{"formula": "B1 sodium hydride", "xc": "PBE+D3", "low-frequency dielectric constant": 9.0}
{"formula": "magnesium germanium nitride", "sg": "R3m, rhombohedral", "case": "-0.75% equibiaxial strain in (0001)", "xc": "PBE0@PBE", "computed energy gap [eV]": 2.24, "observed": "MgGeN2 (Pna21): band gap 4.28 eV (film, optical transmittance)"}
{"formula": "Fe-Co-Ni compound Fe₃Co₂Ni₇", "sg": "Amm2, orthorhombic", "case": "under uniaxial strain of -1% in the [001] direction", "xc": "MACE-MPA-0 (machine-learned potential)", "ΔE vs. the undeformed cell [meV/atom]": 0.956, "uniaxial tensile stress (negative in compression) [GPa]": -2.773}
{"formula": "4H-silicon carbide", "sg": "P6₃mc, hexagonal", "case": "-0.5% equibiaxial strain in (0001)", "xc": "GW (G0W0 from PBE)", "computed smallest valence-to-conduction band gap at the same k-point [eV]": 4.275, "observed": "unstrained SiC (cubic, F-43m): smallest direct gap 6.0 eV (300 K)"}
{"formula": "Ta₂Nb₃N₅ (tantalum niobium nitride)", "sg": "P-6m2, hexagonal", "case": "+1.6% equibiaxial strain in (0001)", "xc": "DFT-PBEsol", "average volume per atom [Å³ per atom]": 10.9}
{"formula": "WSSe", "sg": "P-6m2, hexagonal", "case": "ordered, space group P-6m2, 5% unlike pairs", "xc": "PET-OMAD-S+D3(BJ) (machine-learned potential)", "formation enthalpy [eV/atom]": -0.79}
{"formula": "Mo2W3N5", "sg": "P-6m2", "xc": "rSCAN", "average volume per atom [Å³ per atom]": 10.1}
{"formula": "Zn₃Ge₃As₄F₄", "sg": "Imm2, orthorhombic", "case": "lattice parameters set to Zn₃Ge₃P₄F₄ values", "xc": "DFT-PBE", "mean nearest-neighbor separation [Å]": 2.204, "mean distance d_avg of the 4 nearest atoms from the As site [Å]": 2.508}
{"formula": "AgSbBr₄", "case": "freestanding sheet", "xc": "PW91", "remark": "doubtful", "orientationally averaged effective hole mass (harmonic average) [m0]": 1.033}
{"formula": "ScCrFeCoO₆", "sg": "R3, rhombohedral", "xc": "DFT-PBEsol", "average volume per atom [Å³ per atom]": 9.7}
{"formula": "HfSiC₂", "sg": "P6₃mc, hexagonal", "xc": "rev-vdW-DF2", "average volume per atom [Å³ per atom]": 13.1}
{"formula": "TaNbC (tantalum niobium carbide)", "sg": "Cm, monoclinic", "xc": "DFT-PBE", "ρ [g/cm^3]": 11.24, "mean nearest-neighbor separation [Å]": 2.195}
{"formula": "YAlN2", "sg": "R-3m", "xc": "DFT-PBEsol", "bulk modulus B [GPa]": 198}
{"formula": "Fe₂Co₄InGe (iron cobalt indium germanide)", "sg": "R-3m, rhombohedral", "xc": "DFT (r2SCAN)", "largest local spin magnetic moment μ_spin [μ_B]": 3.039}
{"formula": "InGaNAs", "sg": "R3m, rhombohedral", "xc": "DFT (r2SCAN)", "remark": "doubtful", "Fermi velocity averaged over the Fermi surface [10⁵ m/s]": 3.612}
{"formula": "Ni-Cu compound Ni₃Cu₄", "sg": "C2/m, monoclinic", "case": "under uniaxial strain of +1.5% in the [010] direction", "xc": "PET-OMat-S (machine-learned potential)", "ΔE vs. the undeformed cell [meV/atom]": 1.317, "uniaxial tensile stress (negative in compression) [GPa]": 2.383}
{"formula": "In₂GaAl₃P₂N₄", "sg": "P1, triclinic", "xc": "HSE06@PBE", "computed smallest valence-to-conduction band gap at the same k-point [eV]": 2.377}
{"formula": "Co-Ni-Cu-Al compound CoNiCuAl₃", "sg": "Amm2, orthorhombic", "case": "shear strain of +1.5% between the [100] and [001] directions", "xc": "DFT-PBEsol", "DOS within ~0.2 eV of EF [states/eV per atom]": 0.440, "ΔE vs. the undeformed cell [meV/atom]": 1.017, "shear stress [GPa]": 1.845}
{"formula": "Sr₃HfVO₇ (strontium hafnium vanadium oxide)", "sg": "I4mm, tetragonal", "xc": "CHGNet 0.3.0 (machine-learned potential)", "second-order elastic constant C44 [GPa]": 46.03, "ν (Hill average)": 0.299, "longitudinal sound velocity vl (polycrystalline) [km/s]": 5.874, "S-wave velocity of the polycrystalline material [km/s]": 3.147, "Debye temperature from elastic constants [K]": 432.9}
{"formula": "tin(IV) nitride", "sg": "P31c, trigonal", "xc": "DFT (LDA)", "average electron effective mass [m0]": 0.10}
{"formula": "FeCo4Ni", "sg": "P3m1", "case": "+1% biaxial strain in the (0001) plane", "xc": "optB88-vdW", "DOS within ~0.2 eV of EF [states/eV per atom]": 0.960, "spin polarization near the Fermi level [%]": -62.63, "largest local spin magnetic moment μ_spin [μ_B]": 2.416, "ΔE vs. the undeformed cell [meV/atom]": 2.623, "mean in-plane stress σ∥ (positive = tensile) [GPa]": 3.953}
{"formula": "Al₂SeS", "case": "freestanding sheet, +1% equibiaxial in-plane strain", "xc": "HSE06@PBE", "remark": "doubtful", "E_vac − E_CBM [eV]": 3.74}
{"formula": "In₃SbP₂", "sg": "I-4m2, tetragonal", "xc": "WC", "lowest q = 0 optical phonon frequency ν_opt (minus sign if imaginary) [cm⁻¹]": 40.77}
{"formula": "Ca₂Pd₂Ge (calcium palladium germanide)", "sg": "Fdd2, orthorhombic", "case": "+0.5% equibiaxial strain in (100)", "xc": "DFT-PBEsol", "longest Ge–X distance (X = first-shell neighbor) [Å]": 2.514, "out-of-plane strain normal to (100) [%]": -0.498}